Computed values

| compound | symmetry | method | computed band gap [eV] | experimental value |
|---|---|---|---|---|
| BiSnSbO6 | P312, trigonal | HSE06 | 3.45 | BiSnSbO6 (cubic pyrochlore, Fd-3m): band gap = 2.83 eV (powder, UV-vis diffuse reflectance) |
| Bi2ZnFeO6 | R3, rhombohedral | HSE06 | 0.98 | - |
| MnCr2GeSe6 | R3 | r²SCAN | 0.30 | - |
| GdSiI | P-3m1, trigonal | HSE06 | 0.00 | - |
| kesterite Cu2BeSnSe4 | - | HSE06 | 1.20 | - |
| LiMgCoF6 | P42nm, tetragonal | HSE06 | 4.29 | - |
| Li2CuCl3 | Imm2, orthorhombic | HSE06 | 4.16 | - |
| double perovskite Ba2CoWO6 | - | HSE06 | 3.46 | optical gap = 2.6 eV (single crystal, surface photovoltage at room temperature) |